Formula; Symmetry; Case; measured; Method; Remark; Result
Ca2HfVN4; P2/m; on the lattice of Ca2HfTaN4; -; WC; -; "near-E_F spin polarization 71.43 %; max. atomic spin moment m_s 0.758 μB"
InGaZnO4; R3m; -2% uniaxial strain along [0001]; unstrained InGaZnO4 (phase not stated): band gap 3.4 eV; DFT (PBEsol); -; calculated VBM–CBM gap 1.24 eV
AlBNP; P3m1; -3% uniaxial strain along [1-100], other dimensions held; -; HSE06 hybrid DFT; -; calculated minimum direct energy gap 2.164 eV
CaIrO3-type MgGeO3; -; +2.25% uniaxial strain along [010]; unstrained MgGeO3 (Pbca): static permittivity 6.8 (polycrystal, microwave dielectric measurement); r2SCAN+D3(BJ)-ATM; -; static dielectric constant 21.8
InNbO4; I41/a; -; InNbO4 (P2/c): volume 11.96 Å³/atom (diffraction); r2SCAN meta-GGA; -; volume 11.5 Å^3/atom
La2Ag2O5; C2/m; -3% biaxial strain in the (100) plane; -; r2SCAN meta-GGA; without LO-TO splitting; highest phonon wavenumber at q = 0 (without LO–TO splitting) 608 1/cm
Sc2RuCo; Fm-3m; -; -; vdW-DF3-opt1; -; "N(E) within ~0.2 eV of E_F 0.571 states/eV per atom; mean Fermi velocity ⟨v_F⟩ 5.609 10⁵ m/s"
ordered Mg0.5Hg0.5S; R-3m; -; -; DD-RSH-CAM; -; calculated VBM–CBM gap 2.98 eV
InAl2N3; P3m1; at 3 GPa; -; DFT (PBEsol); -; volume 11.8 Å^3/atom
Zr2MoAu; Fm-3m; +1% biaxial strain in the (001) plane; -; HSE06 hybrid DFT; without LO-TO splitting; highest phonon wavenumber at q = 0 (without LO–TO splitting) 198 1/cm
In2Sc3P5; C2/m; -; -; PET-OMAD-S (machine-learned potential); -; "Voigt–Reuss–Hill shear modulus 42.09 GPa; Hill-averaged Young's modulus 109.4 GPa; ω_max(Γ) of the simulation cell 310.6 1/cm; Poisson's ratio from the Hill-averaged bulk and shear moduli 0.300; isotropic aggregate V_P 5.737 km s⁻¹; transverse acoustic velocity v_T in polycrystalline form 3.067 km s⁻¹"
SnPbSi; P-3m1; -; -; DFT (PBEsol); -; compression modulus 41 GPa
CrB-type ScSi; Cmcm; -; -; SevenNet-0 (machine-learned potential); -; volume 18.1 Å^3/atom
BeCd2O3; Imm2; -1.6% biaxial strain in the (001) plane; -; MACE-MPA-0+D3(BJ) (machine-learned potential); -; min. optical phonon freq. at Γ (imag. as negative) 62.21 1/cm
ZnAu2Sn; Pm; -; -; r2SCAN meta-GGA; -; ΔE_f -0.09 eV per atom
Pt6SnPb5; R32; -0.75% biaxial strain in the (0001) plane; -; r2SCAN meta-GGA; -; out-of-plane strain ε_⊥ for the (0001) orientation 0.471 %
Cu3In2; P-3m1; -; -; HSE06 hybrid DFT; doubtful: it includes the strain energy of another functional's geometry; ΔE_f -0.03 eV per atom
HfTi2SiC4; P3m1; -; -; optB88-vdW; -; average electron effective mass 0.64 m0
I8Br3Cl; P1; -; -; rVV10; -; volume 38.9 Å^3/atom
ScAgNiSn; F-43m; -; -; r2SCAN meta-GGA; -; "EPC constant λ 0.427; electron mean free path at 300 K 4.849 nm"
ordered Cd0.2Hg0.8S0.4Se0.6; Imm2; -; -; mBEEF; -; ΔE_f -0.28 eV per atom
RuCu2Al3; P4/mmm; -; -; DFT (PBEsol); -; "N(E) within ~0.2 eV of E_F 0.201 states/eV per atom; Voigt–Reuss–Hill shear modulus 85.51 GPa; Hill-averaged Young's modulus 216.9 GPa; elastic stiffness constant C11 245.0 GPa; elastic stiffness constant C12 125.0 GPa; elastic stiffness constant C13 110.5 GPa"
BaZrP2O8; P-3m1; -; -; HSE06 hybrid DFT; -; ΔE_f -2.98 eV per atom
Ca2Rh2Mg; Immm; -; -; PET-OMAD-S (machine-learned potential); -; volume 20.8 Å^3/atom